First-principles data

DFT-PBEsol run on Pd4SiGe (P-6m2) finished: volume = 14.2 Å³ per atom
PBE+U run on NaCrSe2 (R-3m), +1% biaxial strain in the (0001) plane finished: magnetic moment per atom = 0.75 μB per atom; vs experimental value: unstrained NaCrSe2 (R-3m): saturation moment per atom 0.75 μB (single crystal, in a saturating field, 2 K, SQUID magnetometry)
DFT-PBE run on tetragonal barium aluminum tantalate (P4/mmm) finished: lattice constant a = 4.041 Å, c = 8.133 Å, calculated density = 7.234 g cm⁻³, mean nearest-neighbor separation = 2.153 Å
GW (G0W0@PBEsol) run on anatase-type zirconia, uniaxial strain ε = -0.75% along [001] finished: computed minimum vertical band gap = 5.951 eV; vs experimental value: unstrained ZrO2 (monoclinic, P21/c): smallest direct gap 5.3 eV (electron energy loss spectroscopy)
DFT (LDA) run on Zr2PtSe6, two-dimensional crystal finished: ionization potential (IP) = 5.43 eV
DFT-PBEsol run on rhombohedral ordered Sr0.25Ca0.75O (R-3m) finished: lattice constant a = 3.439 Å, c = 33.77 Å, calculated density = 3.915 g cm⁻³, mean nearest-neighbor separation = 2.422 Å
GLLB-SC run on tetragonal Cu4TiS4 (I-42m), -4.5% equibiaxial strain in (001) finished: computed minimum vertical band gap = 2.752 eV
DFT-PBEsol run on tetragonal ordered Zr0.5Ti0.5Se2 (P4/mmm) finished: volume = 21.7 Å³ per atom; vs experimental value: Zr0.5Ti0.5Se2 (P2/m): volume 23.13 Å³/atom (diffraction)
DFT-PBE run on Hf3Nb4 (Fmm2) finished: lattice constant a = 3.362 Å, b = 4.962 Å, c = 33.18 Å, calculated density = 10.88 g cm⁻³, mean nearest-neighbor separation = 2.833 Å, shortest Nb–neighbor distance in the first coordination shell = 2.740 Å
PET-MAD-S 1.6 (machine-learned potential) run on orthorhombic OsPSb (Pmn21) finished: G_VRH = 117.4 GPa, modulus of elasticity (Hill average) = 278.7 GPa, Poisson's ratio (Voigt–Reuss–Hill average) = 0.187, longitudinal wave speed c_L in a polycrystal = 5.415 km s⁻¹, transverse wave speed c_T in a polycrystalline solid = 3.360 km s⁻¹, Debye temperature Θ_D from the average sound velocity = 418.8 K
PET-OMat-S (machine-learned potential) run on tetragonal ordered Hf0.5Ti1.5NbN3 (P4/mmm) finished: elastic modulus C44 = 92.77 GPa, Poisson's ratio (Voigt–Reuss–Hill average) = 0.289, longitudinal wave speed c_L in a polycrystal = 7.533 km s⁻¹, transverse wave speed c_T in a polycrystalline solid = 4.102 km s⁻¹, Debye temperature Θ_D from the average sound velocity = 621.6 K
DFT (LDA) run on MnFe2 (P-3m1), -4.5% biaxial strain in the (0001) plane finished: electronic density of states near the Fermi level (within about 0.2 eV) = 1.503 states/eV per atom, average band velocity magnitude at E_F = 3.211 10⁵ m/s, strain energy = 107.8 meV atom⁻¹, half-trace of the in-plane stress tensor (compression negative) = -42.86 GPa